{"formula": "NaBi", "sg": "P4/mmm", "xc": "DFT-PBEsol", "formation energy from the elements [eV per atom]": -0.32, "experimental value": "formation enthalpy -63.5 kJ/mol, or -0.329 eV/atom (powder)"}
{"formula": "Li2GaAlO4", "sg": "C2/m", "xc": "DFT-r2SCAN", "remark": "doubtful: it includes the strain energy of another functional's geometry", "formation energy from the elements [eV per atom]": -2.60}
{"formula": "monoclinic ordered In₀.₅Ga₀.₅S₀.₃₇₅Se₀.₆₂₅", "sg": "No. 6", "xc": "PBEsol+D3(BJ)", "remark": "doubtful: it includes the strain energy of another functional's geometry", "formation energy from the elements [eV per atom]": -0.52}
{"formula": "Na3AgGe2S6", "sg": "P1", "xc": "rSCAN", "remark": "doubtful: it includes the strain energy of another functional's geometry", "formation energy from the elements [eV per atom]": -0.81}
{"formula": "monoclinic Li₂H₂SO₅", "sg": "No. 4", "xc": "MACE-MPA-0 (machine-learned potential)", "formation energy from the elements [eV per atom]": -1.81, "experimental value": "formation enthalpy -1736 kJ/mol (298.15 K)"}
{"formula": "monoclinic ScGaO₃", "sg": "No. 8", "xc": "DFT-r2SCAN", "remark": "doubtful: it includes the strain energy of another functional's geometry", "formation energy from the elements [eV per atom]": -2.87}
{"formula": "SnSi2", "sg": "I41/amd", "xc": "DFT-PBE", "remark": "doubtful: it includes the strain energy of another functional's geometry", "formation energy from the elements [eV per atom]": 0.30}
{"formula": "defect chalcopyrite cadmium gallium selenide", "sg": "No. 82", "xc": "SevenNet-l3i5 (machine-learned potential)", "formation energy from the elements [eV per atom]": -0.62}